Calculated properties

We ran OFR2 on MgIrAgIn (F-43m) and found that its theoretical band gap is 0.00 eV.

When the (0 1 0) facet of CaO2 (C2/c, No. 15) (5.3 Å thick film) is calculated with r2SCAN meta-GGA, the theoretical band gap is 2.10 eV.

When the (11-20) facet of CdZn3S4 (R3m, No. 160) (7.7 Å thick film) is calculated with HSE06 hybrid DFT, the theoretical band gap is 3.32 eV. Experimentally, Cd0.25Zn0.75S (alloy, P63mc) has a band gap of 3.2 eV (film, optical absorption).

We ran r2SCAN+rVV10 on Y5NiAu4 (P4/mmm, No. 123) and found that its theoretical band gap is 0.00 eV.

We ran DFT (PBEsol) on MgCd2ZnTe2S2 (Cmm2, No. 35) and found that its theoretical band gap is 0.75 eV.

We ran DFT (PBEsol) on the (11-20) surface of Ba2Rh (P-3m1) (8.8 Å film) and found that its theoretical band gap is 0.00 eV.

We ran B1WC on Sr3Ca5Ni2S12 (R32, No. 155) and found that its theoretical band gap is 1.24 eV.

When Tl4SSe (C2/m, No. 12) is calculated with HSE06 hybrid DFT, the theoretical band gap is 0.00 eV.

When the (0 0 1) facet of TlHfSe2Cl (P2_1/m, No. 11) (8.5 Å thick film) is calculated with HSE06 hybrid DFT, the theoretical band gap is 1.99 eV.

We ran HSE06 hybrid DFT on Au3Mg2Cu2 (I4mm, No. 107) and found that its theoretical band gap is 0.00 eV.

When the (1 0 0) facet of LiZnPO4 (I-4, No. 82) (7.1 Å thick film) is calculated with optB88-vdW, the theoretical band gap is 3.94 eV.

We ran HSE06 hybrid DFT on the (0 1 0) facet of TaRh2 (Cmmm, No. 65) (17.9 Å thick film) and found that its theoretical band gap is 0.00 eV.

When the (1 0 0) facet of Pd3In2Sb (Cmcm, No. 63) (12.2 Å thick film) is calculated with r2SCAN+SOC, the theoretical band gap is 0.00 eV.

When the (110) surface of V2MoCr (P4/mmm) (8.4 Å film) is calculated with BEEF-vdW, the theoretical band gap is 0.00 eV.

We ran HSE06 hybrid DFT on a sheet of SnGeBi4Te8 (P2/m, No. 10) (number of layers: 2) and found that its theoretical band gap is 0.97 eV.

When Sc2Rh4Pt2B (I4/mmm, No. 139) is calculated with HSE06 hybrid DFT, the theoretical band gap is 0.00 eV.

When Ni5AsSe2 (Fmmm, No. 69) is calculated with PBEsol+DMFT, the theoretical band gap is 0.00 eV.

When the (1 0 0) facet of MgSeO3 (Pnma, No. 62) (8.8 Å thick film) is calculated with r2SCAN meta-GGA, the theoretical band gap is 3.77 eV.

We ran HSE06 hybrid DFT on the (1 0 0) facet of MgY2Cu2 (P4/mbm, No. 127) (7.6 Å thick film) and found that its theoretical band gap is 0.00 eV.

We ran HSE12 on HfPd6Zn5 (Cmmm, No. 65) and found that its theoretical band gap is 0.00 eV.

When the (11-20) facet of NbAu2 (P6/mmm, No. 191) (4.6 Å thick film) is calculated with HSE06 hybrid DFT, the theoretical band gap is 0.00 eV.

When the (1 0 0) facet of HfFe4Ge2 (P4_2/mnm, No. 136) (3.5 Å thick film) is calculated with HSE12s, the theoretical band gap is 0.00 eV.

When VSiO3 (C2/c) is calculated with HSE06 hybrid DFT (remark: not the ground state), the theoretical band gap is 2.38 eV.

We ran HSE06 hybrid DFT on the (1 1 0) facet of NbWMo (I4mm, No. 107) (11.2 Å thick film) and found that its theoretical band gap is 0.00 eV.